DFT results

Task: estimate the rVV10 result for a nanosheet of SiTe (space group P-3m1) (1L).
Answer: ΔHf 0.19 eV per atom

Task: estimate the r2SCAN+rVV10 result for Zn(Al) (site 2 of 2) in ordered Sc0.375In0.375Al0.25N (space group P3m1) (1 of 4 replaced).
Answer: energy of substitution 4.65 eV

Q: What does r2SCAN+D3(BJ) give for a (001) film of MgZnO2 (about 12 Å thick ({110} on the underlying cubic axes))?
A: The conduction band minimum below the vacuum level is 4.28 eV.

Q: What does HSE06 give for GaAl2N3 (space group P31m)?
A: The computed largest spacing between adjacent energy levels near the Fermi level is 4.771 eV and the computed energy separation between the highest filled and lowest empty states is 4.771 eV.
In experiments on GaAl2N3 (alloy, P63mc), the band gap is 4.87 eV (film, optical transmittance and reflectance).